First-principles data

hexagonal NaAgTe (P-6m2, #187) was studied in DFT (r2SCAN), where its net magnetization equals 0.00 μB per atom.
orthorhombic HfIr2 (Pnma, #62) was studied in DFT (r2SCAN), where its average volume per atom equals 16.0 Å³/atom.
monoclinic Ra4Cu3TeO12 (C2/m, #12) was studied in DFT (r2SCAN), where its D_calc equals 7.75 g/cc, its E_hull (compound itself excluded from the hull) equals 54 meV/atom and its cohesive energy E_c equals 4.39 eV atom⁻¹.
cubic NO2 (Im-3, #204) was studied in hybrid DFT (HSE06), where its computed band gap equals 4.62 eV.
orthorhombic LiTaMoO6 (P21212, #18) was studied in hybrid DFT (HSE06), where its computed min. direct gap equals 4.86 eV.
In the lab, YNbO4 (β-fergusonite, C2/c) shows a density of 5.57 g/cm³ (calculated from cell). Within DFT-PBE, YNbO4 (I41/amd) is found to have a D_calc of 4.58 g/cc, an E_hull (compound itself excluded from the hull) of 75 meV/atom and a cohesive energy E_c of 7.04 eV atom⁻¹.
Within r2SCAN+rVV10, ZnMn3Te4 (I-42m) is found to have a D_calc of 5.39 g/cc and a cohesive energy E_c of 3.27 eV atom⁻¹.
rhombohedral AgCo3CrS5 (R3m, #160) was studied in DFT (r2SCAN), where its computed band gap equals 0.29 eV.
cubic GdPd3Te4 (Pm-3n, #223) was studied in DFT (r2SCAN), where its D_calc equals 7.78 g/cc, its E_hull (compound itself excluded from the hull) equals 121 meV/atom, its cohesive energy E_c equals 3.84 eV atom⁻¹ and its electronic DOS g(E_F) equals 0.35 per eV per atom.
Within DFT (r2SCAN), Ruddlesden-Popper K3Ni2F7 is found to have a net magnetization of 0.00 μB per atom.
Measurements on K3Na2LiTeO6 (Cc) find a volume of 14.36 Å³/atom (diffraction). Within r2SCANh, monoclinic K3Na2LiTeO6 (Cc, #9) is found to have an average volume per atom of 14.2 Å³/atom.
In the lab, SrCuO2 (Cmcm) shows a band gap of 1.42 eV (single crystal, 300 K, polarized absorption). Within r2SCANh, orthorhombic SrCuO2 is found to have a r2SCANh band gap of 2.65 eV and an offset of the lowest direct bandgap above the fundamental bandgap with the r2SCANh hybrid functional of 0.02 eV.
Within r2SCAN+rVV10, trigonal ordered Hf0.5Zr0.5I3 (P31m, #157) is found to have a net magnetization of 0.00 μB per atom.
tetragonal Tl2Cu2PdO4 (I4/mmm, #139) was studied in r2SCAN+rVV10, where its average volume per atom equals 16.9 Å³/atom.
Measurements on FeS (troilite, P-62c) find a formation enthalpy of -0.529 eV/atom (298 K). FeS (P63mc) was studied in DFT (r2SCAN), where its formation energy from the elements equals -0.47 eV atom⁻¹.
Within DFT (r2SCAN), orthorhombic Cs2SiAs2 (Ibam, #72) is found to have a formation energy from the elements of -0.61 eV atom⁻¹.